Q: What does r2SCANh give for ordered Mg₀.₂₅Zn₀.₇₅Se in I-42m, no. 121?
A: The ion-clamped dielectric constant is 5.49, the lowest optical phonon frequency at Γ is 75 cm-1 and the maximum phonon frequency ω_max at Γ (with NAC) is 318 cm-1.

Q: What does r2SCANh give for Ga₂TeSe₂ in I4₁md, no. 109?
A: The ion-clamped dielectric constant is 6.00, the lowest optical phonon frequency at Γ is 46 cm-1 and the maximum phonon frequency ω_max at Γ (with NAC) is 296 cm-1.

Q: What does r2SCAN give for HfMgN₂ in R-3m, no. 166?
A: The ion-clamped dielectric constant is 7.19, the lowest optical phonon frequency at Γ is 157 cm-1, the maximum phonon frequency ω_max at Γ (with NAC) is 676 cm-1 and the mean infrared-active phonon frequency is 219 cm-1.

Q: What does r2SCAN give for bismuth zinc oxyborate in Pba2, no. 32?
A: The ion-clamped dielectric constant is 4.27, the lowest optical phonon frequency at Γ is 53 cm-1 and the maximum phonon frequency ω_max at Γ (with NAC) is 1421 cm-1.

Q: What does r2SCAN0 give for Zn2AuF5 in Cmcm?
A: The ion-clamped dielectric constant is 2.56, the lowest optical phonon frequency at Γ is -171 cm-1 and the maximum phonon frequency ω_max at Γ (with NAC) is 516 cm-1.

Task: estimate the r2SCAN result for YSbSe₃ in P2₁/m, no. 11.
Answer: ion-clamped dielectric constant 8.55

Task: estimate the r2SCANh result for orthorhombic CaZrO3 in Pnma.
Answer: ion-clamped dielectric constant 4.06, lowest optical phonon frequency at Γ 93 cm-1 and maximum phonon frequency ω_max at Γ (with NAC) 782 cm-1

Q: What does HSE06, on the structure from r2SCAN+U give for BaCo₂(PO₄)₂·H₂O in C2, no. 5?
A: The ion-clamped dielectric constant is 2.85.

Q: What does HSE06 give for Zn₃LuN₃ in P6₃/mmc, no. 194?
A: The ion-clamped dielectric constant is 6.63, the lowest optical phonon frequency at Γ is 48 cm-1 and the maximum phonon frequency ω_max at Γ (with NAC) is 632 cm-1.

Q: What does PBEsol, on the structure from r2SCAN give for LaO₃ in Cmcm, no. 63?
A: The ion-clamped dielectric constant is 8.54.

Q: What does r2SCANh give for AuSm₃O₆ in P-1, no. 2?
A: The ion-clamped dielectric constant is 4.48, the lowest optical phonon frequency at Γ is 68 cm-1 and the maximum phonon frequency ω_max at Γ (with NAC) is 686 cm-1.

Task: estimate the r2SCAN result for Ga₄GeSb₂Se in I-42m, no. 121.
Answer: ion-clamped dielectric constant 14.80, lowest optical phonon frequency at Γ 62 cm-1, maximum phonon frequency ω_max at Γ (with NAC) 268 cm-1 and reciprocal effective permittivity for polarons (1/ε∞ − 1/ε0) 0.01106

Q: What does r2SCAN0 give for scandium aluminate perovskite?
A: The ion-clamped dielectric constant is 3.71, the lowest optical phonon frequency at Γ is 154 cm-1 and the maximum phonon frequency ω_max at Γ (with NAC) is 846 cm-1.

Q: What does r2SCAN0 give for Al₉Si₂O₁₉B in Cm, no. 8?
A: The ion-clamped dielectric constant is 2.56, the lowest optical phonon frequency at Γ is 146 cm-1 and the maximum phonon frequency ω_max at Γ (with NAC) is 1432 cm-1.

Task: estimate the r2SCANh result for zirconium oxysulfide in P2₁3, no. 198.
Answer: ion-clamped dielectric constant 6.65, lowest optical phonon frequency at Γ 144 cm-1 and maximum phonon frequency ω_max at Γ (with NAC) 636 cm-1

Q: What does r2SCAN give for TiBi₂O₅ in Cmc2₁, no. 36?
A: The ion-clamped dielectric constant is 5.20.

Q: What does r2SCANh give for Sr₆CaHfB₆O₁₈ in R-3, no. 148?
A: The ion-clamped dielectric constant is 2.95, the lowest optical phonon frequency at Γ is 82 cm-1 and the maximum phonon frequency ω_max at Γ (with NAC) is 1396 cm-1.

Q: What does HSE06, on the structure from r2SCAN+U give for VHfO₄ in C2/m, no. 12?
A: The ion-clamped dielectric constant is 4.18.

Task: estimate the r2SCAN result for BaMg2S3 in Cmcm.
Answer: ion-clamped dielectric constant 4.69

Task: estimate the r2SCAN result for corundum-type Ta₂Mg₄O₉ in P-3c1, no. 165.
Answer: ion-clamped dielectric constant 3.59, lowest optical phonon frequency at Γ 77 cm-1 and maximum phonon frequency ω_max at Γ (with NAC) 818 cm-1

Q: What does HSE06, on the structure from r2SCAN+U give for GaFe₃Zn₂O₈ in R-3m, no. 166?
A: The ion-clamped dielectric constant is 4.46.

Task: estimate the r2SCANh result for Sr2Nb2O7 in Cmcm.
Answer: ion-clamped dielectric constant 4.27, lowest optical phonon frequency at Γ -60 cm-1 and maximum phonon frequency ω_max at Γ (with NAC) 876 cm-1

Q: What does HSE06, on the structure from r2SCAN+U give for CuGdO₃ in R-3c, no. 167?
A: The ion-clamped dielectric constant is 9.49.

Task: estimate the r2SCAN result for pyrochlore lanthanum hafnate in Fd-3m, no. 227.
Answer: ion-clamped dielectric constant 4.30, lowest optical phonon frequency at Γ 52 cm-1, maximum phonon frequency ω_max at Γ (with NAC) 756 cm-1 and mean infrared-active phonon frequency 166 cm-1

Task: estimate the r2SCANh result for AlZn₂CuS₄ in I-42m, no. 121.
Answer: ion-clamped dielectric constant 5.38, lowest optical phonon frequency at Γ 87 cm-1 and maximum phonon frequency ω_max at Γ (with NAC) 475 cm-1

Task: estimate the r2SCAN result for ordered Mg₀.₇₅Zn₀.₂₅Te in I-42m, no. 121.
Answer: ion-clamped dielectric constant 5.55, lowest optical phonon frequency at Γ 58 cm-1 and maximum phonon frequency ω_max at Γ (with NAC) 292 cm-1

Experimentally, GaSe0.5S0.5 (alloy, P63/mmc) has an electronic permittivity of 6.21 (single-oscillator fit of optical refractive index).
Task: estimate the r2SCAN result for ordered GaSe₀.₅S₀.₅ in P-3m1, no. 164.
Answer: ion-clamped dielectric constant 6.29

Q: What does r2SCAN give for ZnCuAgSiTe₄ in I-4, no. 82?
A: The ion-clamped dielectric constant is 10.72.

Q: What does r2SCAN give for HgCu₂SiTe₃S in Cm, no. 8?
A: The ion-clamped dielectric constant is 12.22.

Task: estimate the HSE06, on the structure from r2SCAN+U result for lithium gadolinium molybdate in P2/c, no. 13.
Answer: ion-clamped dielectric constant 4.11

Task: estimate the HSEsol result for K2CuAs in Cmcm.
Answer: ion-clamped dielectric constant 5.61, lowest optical phonon frequency at Γ 68 cm-1 and maximum phonon frequency ω_max at Γ (with NAC) 291 cm-1

Task: estimate the r2SCANh result for Li₃SbSe₄ in Pmn2₁, no. 31.
Answer: ion-clamped dielectric constant 4.63, lowest optical phonon frequency at Γ 40 cm-1 and maximum phonon frequency ω_max at Γ (with NAC) 381 cm-1